First-principles data

MgNiO2 in R-3m by rigid-ion Morse (force field) -> volume 9.4 Å³ per atom
ordered Sc0.75In0.25N in Pmmm by MACE-MPA-0+D3(BJ) (machine-learned potential) -> volume 11.5 Å³ per atom
titanium disilicide (TiSi2) in Immm by MACE-MPA-0 (machine-learned potential) -> volume 13.8 Å³ per atom [measured: TiSi2 (Fddd): volume 14.14 Å³/atom (diffraction)]
AuIn2Sb2 in P2/c by PET-OMAD-S (machine-learned potential) -> volume 24.6 Å³ per atom